Computed values

La7Ti8Sb8AsO48 (P1) by hybrid DFT (HSE06) → atomic volume 13.4 Å3/atom
Zr3Bi (Cmcm, orthorhombic) by DFT (r2SCAN) → atomic volume 23.9 Å3/atom
KGaTe2 (C2/c) by r2SCAN+rVV10 → atomic volume 35.0 Å3/atom
CaMnGeO4 (Pnma, orthorhombic) by r2SCAN+U → atomic volume 12.7 Å3/atom
claudetite (arsenic(III) oxide) by r2SCAN+D4 → atomic volume 15.5 Å3/atom; vs experiment: volume = 16.25 Å³/atom (100 K, diffraction)
Nb2Pt9B4 (P4/mmm, tetragonal) by r2SCAN+rVV10 → atomic volume 15.2 Å3/atom
InBi (P4/nmm) by DFT (LDA) → atomic volume 28.5 Å3/atom; vs experiment: volume = 29.88 Å³/atom (diffraction)
BaLaTiN3 (C2/c, monoclinic) by DFT (r2SCAN) → atomic volume 17.6 Å3/atom
CuPt3O6 (Cmmm) by DFT (r2SCAN) → atomic volume 11.2 Å3/atom
Cd5Te4Se (P3m1) by r2SCAN+rVV10 → atomic volume 33.3 Å3/atom
YRu6As4 (P-6m2, hexagonal) by DFT (r2SCAN) → atomic volume 15.3 Å3/atom
Bi4MgS7 (P-3m1, trigonal) by r2SCAN+rVV10 → atomic volume 24.8 Å3/atom